First-principles data

DFT (PBEsol) run on SnHfO3 (R3m), -1.5% biaxial strain in the (0001) plane finished: static k value = 25.7
DFT (PBEsol) run on TeO₂ (No. 43) (remark: doubtful: it relaxed to a cell whose proportions differ from the given one's by over 8%) finished: static k value = 18.8 [experimental value: TeO2 (P41212): static permittivity = 23.4 (single crystal, 298 K)]
DFT (r2SCAN) run on NaGaGeSeS₃ (No. 1) finished: static k value = 7.8
DFT (PBEsol) run on RaZrO3 (Pm-3m) finished: static k value = 53.1
DFT (PBEsol) run on K₂Ag₂ThS₄ (No. 12) finished: static k value = 12.1
DFT (r2SCAN) run on MgCa₂F₆ (No. 162), uniaxial [0001] strain of +3% finished: static k value = 6.4
DFT (PBEsol) run on SrAg2Te2 (P-3m1) (remark: doubtful) finished: static k value = 14.7
DFT (r2SCAN) run on NaPbIrH₆ (No. 156) finished: static k value = 25.7
DFT (PBEsol) run on ordered Ba₀.₅Sr₀.₅WO₄ (No. 82) finished: static k value = 9.5
DFT (PBEsol) run on K₄ZnSb₂ (No. 166), -1% biaxial strain parallel to (10-10) (remark: doubtful) finished: static k value = 8.5
DFT (PBEsol) run on ordered RbKSe₀.₅S₀.₅ (No. 31), +0.5% biaxial strain parallel to (010) finished: static k value = 9.0
DFT (r2SCAN) run on Al₂SSe₂ (No. 9), (010)-plane biaxial strain: +2%, cell clamped out of plane finished: static k value = 8.0
DFT (PBEsol) run on ZnInAlSeTe₃ (No. 1) (remark: doubtful) finished: static k value = 12.3
DFT (PBEsol) run on ordered Mg₀.₇₅Hg₀.₂₅S (No. 215), +3% biaxial strain parallel to (110) finished: static k value = 9.3
DFT (PBEsol) run on SnGe3O8 (Immm) (remark: doubtful) finished: static k value = 15.9
DFT (r2SCAN) run on Ba2Cu2Cd2S5 (C2/m), +2% uniaxial strain along [001] finished: static k value = 14.8
r2SCAN+D3(BJ) run on Rb₂SrCd₂S₄ (No. 12) finished: static k value = 9.3
DFT (r2SCAN) run on LaLuS3 (Cmcm) finished: static k value = 17.9
DFT (PBEsol) run on ScBi₂SbS₆ (No. 1) finished: static k value = 34.6
DFT (PBEsol) run on Sn₃PO₄F₃ (No. 146) finished: static k value = 17.0
DFT (PBEsol) run on ordered Cd₀.₂₅Zn₀.₇₅Se₀.₂₅Te₀.₇₅ (No. 160) (remark: doubtful) finished: static k value = 11.7
r2SCAN+D3(BJ)-ATM run on AgGeNO (No. 26) finished: static k value = 8.2
DFT (r2SCAN) run on CaWO₄ (No. 13), -1.6% biaxial strain parallel to (100) finished: static k value = 13.5 [experimental value: unstrained CaWO4 (I41/a): static permittivity = 10.7 (powder, microwave permittivity measurement)]
DFT (PBEsol) run on Cs₄BeSb₂ (No. 166) finished: static k value = 8.6